formula, symmetry, lab value, theory, remark, formation energy [eV per atom]
TlBiSeTe, R3m, -, PET-OMAD-S (machine-learned potential), -, -0.3
alpha-Ti2O3, -, "formation enthalpy -1521 kJ/mol (298 K, Kubaschewski thermochemical tables)", PBE, -, -2.9
SnPb2SiGe4, Amm2, -, PBE, -, 0.2
CuZnS2, "P3m1, no. 156", -, PET-MAD-S 1.6 (machine-learned potential), -, -0.6
La2TaNbO8, "P2, no. 3", -, TPSS, doubtful: it includes the strain energy of another functional's geometry, -3.2
In2Ga2AlAs5, "Cm, no. 8", -, MACE-MPA-0 (machine-learned potential), -, -0.3
alpha-cristobalite SiO2, -, "formation enthalpy -907.6 kJ/mol (α-cristobalite, 298.15 K)", r2SCAN, doubtful: it includes the strain energy of another functional's geometry, -3.0
Sr2CrO4Cl, "Pbcm, no. 57", -, PW91, doubtful: it includes the strain energy of another functional's geometry, -2.7
Li2Mg, "Cmcm, no. 63", -, PBE, -, 0.0
Ti2W3, "C2/m, no. 12", -, PET-OMAD-S (machine-learned potential), -, -0.1
Mg2HfTiO6, "R3m, no. 160", -, MACE-MPA-0 (machine-learned potential), -, -2.9
In3GaPAs3, Pm, -, r2SCAN, doubtful: it includes the strain energy of another functional's geometry, -0.4